First-principles data

compound, symmetry, functional, cell volume per atom [A^3/atom], experimental value
VCa3N3, Cmcm, r²SCAN+rVV10, 16, volume 16.04 Å³/atom (diffraction)
ZnMnO5As, Pnma, r²SCAN+U, 13, -
Mg4TeSe2S, Pmn21, hybrid DFT (HSE06), 27, -
RuYB2, Pnma, DFT (r2SCAN), 12, -
cubic inverse perovskite Ca3GeO, -, DFT (r2SCAN), 21, volume 21.14 Å³/atom (diffraction)
PbCe2C2, C2/c, DFT (r2SCAN), 22, -
ZnNiTb, P-62m, DFT (r2SCAN), 18, -
As8Te3S9, P-1, HSE06+D3, 22, -
MgBiLiO4, Imma, DFT (r2SCAN), 12, -
chalcopyrite copper gallium sulfide, -, r²SCAN+rVV10, 18, volume 18.72 Å³/atom (diffraction)
Heusler SnMnNi2, Fm-3m, DFT (r2SCAN), 14, volume 13.85 Å³/atom (diffraction)
Cu3AuGa, Pnma, DFT (r2SCAN), 13, -